Calculated properties

monazite-(Nd) (neodymium phosphate); RPBE, Reuss's bound, as under hydrostatic pressure; bulk modulus: 89 GPa [measured: bulk modulus 127 GPa (polycrystal)]
312 MAX phase Ti3GeC2; r²SCAN+D4; magnetic moment: 0.0 μB/atom
orthorhombic sodium tetrafluoroborate; HSE06; lattice constant a: 6.891 Å; lattice constant b: 6.243 Å; lattice constant c: 6.882 Å [measured: a = 6.842, b = 6.272, c = 6.795 Å (293 K, synchrotron powder XRD, on the paper's own axes)]
Mn3B4 in No. 71; revPBE; formation energy: -0.4 eV/atom [measured: formation enthalpy -236.4 kJ/mol, or -0.35 eV/atom (orthorhombic, 298 K)]
orthorhombic strontium hafnate in No. 62; optB88-vdW; lattice constant a: 5.821 Å; lattice constant b: 8.192 Å; lattice constant c: 5.785 Å [measured: a = 4.069 Å (perovskite, pseudocubic one-formula cell, on the paper's own axes)]
NaCl-type yttrium antimonide; LDA; bulk modulus: 70 GPa [measured: bulk modulus 58 GPa]
chalcopyrite-type zinc germanium phosphide; PBE+D3; isotropic shear modulus: 50.8 GPa; isotropic Young's modulus: 126 GPa; isotropic Poisson's ratio: 0.244; elastic constant C11: 128 GPa; elastic constant C12: 58.6 GPa; elastic constant C13: 59.9 GPa
tetraindium tritelluride (In4Te3) in No. 58; BEEF-vdW; lattice constant a: 13.247 Å; lattice constant b: 16.505 Å; lattice constant c: 4.538 Å [measured: a = 12.756, b = 15.63, c = 4.441 Å (diffraction, on the paper's own axes)]
BaIn2O4 in P21/c; HSE06+D3; volume: 14 Å³/atom [measured: volume 14.68 Å³/atom (diffraction)]
tetragonal iron telluride in No. 129; revTPSS; lattice constant a: 3.557 Å; lattice constant c: 6.718 Å [measured: a = 3.82, c = 6.28 Å (tetragonal PbO-type, 300 K, powder XRD)]
Pd2Ga in No. 62; r²SCANh; formation energy: -0.7 eV/atom [measured: formation enthalpy -193 kJ/mol (give or take 0.021, by high-temperature direct synthesis calorimetry)]
orthorhombic neodymium orthoferrite, structure from r2SCAN with a Hubbard U correction; TASK (remark: 4f levels left out); calculated least direct gap: 2.47 eV [measured: optical gap 2.06 eV (orthorhombic)]
RbAuI3 in No. 12; vdW-DF2; volume: 46 Å³/atom [measured: volume 40.85 Å³/atom (295 K, diffraction)]
eitelite Na2Mg(CO3)2; SCAN; formation energy: -2.1 eV/atom
AlTi4N3 in P63/mmc; HSEsol; formation energy: -1.7 eV/atom
tetragonal Mo5Si3 in I4/mcm; revTPSS; lattice constant a: 9.618 Å; lattice constant c: 4.873 Å [measured: a = 9.642, c = 4.905 Å (W5Si3 type)]